{"compound": "CuBe2AlO4", "space_group": "P-3m1", "method": "r2SCAN+U, of the electrons alone, at long wavelengths", "birefringence": 0.189, "optical refractive index": 2.025}
{"compound": "filled skutterudite CeFe₄P₁₂", "experiment": "bulk modulus 162 GPa (filled skutterudite, high-pressure X-ray diffraction)", "method": "r²SCAN", "bulk modulus B0 [GPa]": 169}
{"compound": "orthorhombic KVO₃", "space_group": "#57", "experiment": "band gap 3.1 eV (powder, 295 K, diffuse reflectance)", "method": "r2SCAN+U", "calculated smallest direct gap [eV]": 3.50}
{"compound": "Ca3Y9Al18CrSiO48", "space_group": "P1", "method": "r2SCAN+U", "remark": "the magnetic order is undecided", "net magnetic moment μ [μ_B/atom]": 0.01}
{"compound": "alpha-Pb₃V₂O₈", "method": "r2SCAN+U", "net magnetic moment μ [μ_B/atom]": 0.00}
{"compound": "tetragonal Ca₃Al₂O₆", "space_group": "#139", "method": "the Bethe-Salpeter equation for an X-ray absorption spectrum (on r2SCAN's bands)", "remark": "at one of O's 2 sites", "X-ray absorption cross section at the first maximum of the oxygen K edge from the Bethe–Salpeter equation [Mb]": 0.87}
{"compound": "orthorhombic CrMnSi₄", "space_group": "#65", "method": "r²SCAN", "shear modulus of elasticity [GPa]": 124, "modulus of elasticity [GPa]": 308}
{"compound": "SrGeO3", "space_group": "Pm-3m", "system": "temperature: 300, grain: 20", "method": "Boltzmann equation in PET-MAD, on a structure that the potential relaxed and DFT didn't", "average lattice thermal conductivity at 300 K for a grain size of 20 nm (BTE, machine-learning potential) [W/m·K]": 6.30}
{"compound": "rutile GeO₂", "space_group": "#136", "system": "temperature: 300", "experiment": "GeO2 (P42/mnm): thermal conductivity 52.9 W/(m K) (film, 1100 nm, along c, 300 K, time-domain thermoreflectance)", "method": "HSE", "component of the lattice thermal conductivity tensor along c at 300 K (DFT-HSE06, BTE) [W/m·K]": 62.85, "relative increase in HSE06 κph at T = 300 K with all elements monoisotopic [%]": 5.3}
{"compound": "CuGaSi2As4", "space_group": "I-4", "method": "r²SCAN", "shear modulus of elasticity [GPa]": 51, "modulus of elasticity [GPa]": 127}
{"compound": "tetragonal Li₂BeSiO₄", "space_group": "#82", "system": "temperature: 300", "method": "HSE", "component of the lattice thermal conductivity tensor along c at 300 K (DFT-HSE06, BTE) [W/m·K]": 30.56}
{"compound": "CoNi2Si6", "space_group": "Immm", "method": "phonons alone in PBEsol, at 300 K", "electronic mean free path ℓ at T = 300 K [nm]": 29.5}